Simulation summary

With MS0, we obtain for Hf4CB3 (space group Pm-3m) a density of states within about 0.2 eV of the Fermi level of 0.401 states/eV per atom.
With BEEF-vdW, we obtain for Si$_4$C$_3$Ge (space group P-43m) (+0.5% isotropic strain within the (001) plane) a density of states within about 0.2 eV of the Fermi level of 0.137 states/eV per atom, an energy relative to the unstrained cell of 0.548 meV/atom and a mean in-plane stress, positive in tension of 1.441 GPa.
With mBEEF, we obtain for RuNi$_3$Ge$_2$ (space group P4mm) a density of states within about 0.2 eV of the Fermi level of 0.810 states/eV per atom.
With HSEsol+SOC, we obtain for MoPtAl$_2$ (space group P4/mmm) ((001) in-plane biaxial strain of -3%, no out-of-plane cell relaxation) a density of states within about 0.2 eV of the Fermi level of 0.380 states/eV per atom, a mean Fermi velocity of 3.609 10⁵ m/s, an energy relative to the unstrained cell of 43.86 meV/atom and a mean in-plane stress, positive in tension of -17.58 GPa.
Calculations on RbIrS$_2$ (space group R-3m) with PBEsol yield a density of states within about 0.2 eV of the Fermi level of 0.344 states/eV per atom and a mean Fermi velocity of 2.527 10⁵ m/s.
Calculations on Zr3MoCN3 (space group Amm2) with PBEsol yield a density of states within about 0.2 eV of the Fermi level of 0.349 states/eV per atom, a shear modulus (Hill average) of 166.8 GPa, a Young's modulus (Hill average) of 415.3 GPa, a Poisson's ratio (Hill average) of 0.245, a longitudinal speed of sound in a polycrystal of 8.033 km/s and a transverse speed of sound in a polycrystal of 4.669 km/s.
With LDA, we obtain for YScIrNi (space group F-43m) a density of states within about 0.2 eV of the Fermi level of 0.525 states/eV per atom and a mean Fermi velocity of 5.891 10⁵ m/s.
With r2SCAN, we obtain for SrNiGa$_3$ (space group I4mm) a density of states within about 0.2 eV of the Fermi level of 0.464 states/eV per atom, a Drude plasma energy (mean over directions) of 5.540 eV, a Drude plasma energy (in the basal plane) of 5.731 eV, a Drude plasma energy (along c) of 5.139 eV, a resistivity times mean free path, ρλ (mean over directions) of 11.48 10⁻¹⁶ Ω m² and a resistivity times mean free path, ρλ (in the basal plane) of 10.52 10⁻¹⁶ Ω m².
With MS2, we obtain for LuAu2In2 (space group I4/mmm) (on the lattice of LaAu2In2) a density of states within about 0.2 eV of the Fermi level of 0.469 states/eV per atom.
With LDA, we obtain for GaSnSb (space group P-3m1) (uniaxial strain ε = +3% along [1-100]) a density of states within about 0.2 eV of the Fermi level of 0.035 states/eV per atom, an energy relative to the unstrained cell of 5.946 meV/atom and a uniaxial stress, positive in tension of 2.101 GPa.
Calculations on TaCu$_3$Zn$_2$ (space group P4/mmm) with r²SCAN+SOC yield a density of states within about 0.2 eV of the Fermi level of 0.384 states/eV per atom.
Calculations on ScNb$_3$Zr$_2$ (space group P-62m) with r²SCAN-L yield a density of states within about 0.2 eV of the Fermi level of 1.253 states/eV per atom.
With AM05, we obtain for Sc3CPb (space group Pm-3m) (on the lattice of Sc3BPb) a density of states within about 0.2 eV of the Fermi level of 0.554 states/eV per atom.
Calculations on LaAuAl$_6$ (space group P4/mmm) with r2SCAN yield a density of states within about 0.2 eV of the Fermi level of 0.263 states/eV per atom.
With MN12-SX, we obtain for Hf$_3$SSe$_2$Te$_3$ (space group P3m1) (-1.5% isotropic strain within the (0001) plane) a density of states within about 0.2 eV of the Fermi level of 0.129 states/eV per atom.
With vdW-DF2, we obtain for ScIn2Al (space group P4/mmm) (on the lattice of YIn2Al) a density of states within about 0.2 eV of the Fermi level of 0.541 states/eV per atom.
Calculations on La3GaC (space group Pm-3m) (on the lattice of Gd3GaC) with WC yield a density of states within about 0.2 eV of the Fermi level of 0.744 states/eV per atom.
Calculations on SrHfAu$_2$ (space group P4/mmm) (with the lattice vectors of SrHfPd$_2$) with PBEsol yield a density of states within about 0.2 eV of the Fermi level of 0.781 states/eV per atom.
With HISS, we obtain for Hf$_3$NbGa$_2$N$_2$ (space group P3m1) a density of states within about 0.2 eV of the Fermi level of 0.343 states/eV per atom.
Calculations on SrCaPt$_2$Mg (space group Imm2) (with the lattice vectors of SrCaPt$_2$Ga) with rev-vdW-DF2 yield a density of states within about 0.2 eV of the Fermi level of 0.408 states/eV per atom.
With LDA, we obtain for ordered In$_{0.75}$Al$_{0.25}$Bi (space group R3m) (with the lattice vectors of In$_3$AlSb$_4$) a density of states within about 0.2 eV of the Fermi level of 0.059 states/eV per atom.
Calculations on Ba2AuSb (space group Amm2) with rVV10 yield a density of states within about 0.2 eV of the Fermi level of 0.373 states/eV per atom and a mean Fermi velocity of 2.373 10⁵ m/s.
With r2SCAN, we obtain for La$_2$PtPb$_3$ (space group Imm2) a density of states within about 0.2 eV of the Fermi level of 0.561 states/eV per atom.
In the lab, unstrained PdCoO2 (R-3m) shows a plasma energy of 4.09 eV (single crystal, in the basal plane, Drude fit to the optical conductivity). Calculations on delafossite PdCoO$_2$ (space group R-3m) (uniaxial strain ε = +1.5% along [0001]) with PBEsol yield a density of states within about 0.2 eV of the Fermi level of 0.182 states/eV per atom, a mean Fermi velocity of 4.757 10⁵ m/s, a Drude plasma energy (mean over directions) of 3.467 eV, a Drude plasma energy (in the basal plane) of 4.235 eV, a resistivity times mean free path, ρλ (mean over directions) of 22.58 10⁻¹⁶ Ω m² and a resistivity times mean free path, ρλ (in the basal plane) of 15.16 10⁻¹⁶ Ω m².